Simulation summary

Compound	Space group	Case	observed	Method	Formation energy from the elements [eV per atom]
La2Ti3O9	C2/m	-	-	DFT (r2SCAN)	-3.54
In2PbY	P4/mmm	-	-	DFT (r2SCAN)	-0.46
Bi4Te3Se3	R3m	-	-	r²SCAN+D4	-0.37
C4HfNb3	Cmmm	-	-	DFT (r2SCAN)	-0.76
FeSn2Zr6	P-62m	-	-	DFT (r2SCAN)	-0.38
PSe	P2_1/c	-	-	r²SCAN+rVV10	-0.08
N5Ti6	C2/m	-	-	DFT (PBEsol)	-1.85
O15SrV10	Cmce	-	-	r²SCAN+U	-2.54
Al2Te6Zn3	R3	-	-	DFT (r2SCAN)	-0.56
6H-CaAlSi	P63/mmc	-	-	DFT (PBEsol)	-0.40
Al8CoSc2	P4/mmm	-	-	DFT (r2SCAN)	-0.48
MgOZr3	Cmcm	-	-	DFT (PBEsol)	-1.10
Mg3O20Ti9	Cm	-	-	DFT (PBEsol)	-3.07
AuCaRh	Imma	-	-	DFT (r2SCAN)	-0.58
AlAuNd	Pnma	-	-	DFT (r2SCAN)	-0.81
cubic NiP2	-	-	NiP2 (C2/c): formation enthalpy -30.9 kcal/mol (298 K)	DFT (r2SCAN)	-0.43
IrTaTe4	Pmn2_1	-	-	optB88-vdW	-0.34
skutterudite CoSb3	-	-	formation enthalpy -66 kJ/mol (298 K, thermochemical tables)	DFT (r2SCAN)	-0.14
La4Ir	I41/amd	-	-	DFT (r2SCAN)	-0.44
IrNa4O4	I4/m	-	-	DFT (r2SCAN)	-1.44
Cu7Ga8LiO16	C2/m	-	-	r²SCANh	-1.61
Na2O3Si	Cmc2_1	-	formation enthalpy -1554.9 kJ/mol (298 K)	HSE06+D3	-2.52
rhombohedral CsGeI3	-	-	-	r²SCAN+rVV10	-0.93
BaO9TeW2	Pnma	-	-	DFT (r2SCAN)	-2.29
PdSi64	P-43m	-	-	DFT (r2SCAN)	0.01
CuFe3Pd4	P4/mmm	-	-	DFT (r2SCAN)	-0.12
F36MnMo3O4Sb4	P1	-	-	r²SCAN+rVV10	-2.45
B4CrNd	Pbam	nonmagnetic calculation	-	r²SCAN+rVV10	-0.54
GeO3Zr	R-3	-	-	r²SCAN+U+rVV10	-2.61
Ag4La3Si4	Immm	-	-	DFT (r2SCAN)	-0.55
C14 Mn2Nb	-	-	formation enthalpy -45.2 kJ/mol, or -0.156 eV per atom (at 298 K, by drop calorimetry)	DFT (r2SCAN)	-0.05
SnW	P2_13	-	-	DFT (r2SCAN)	0.62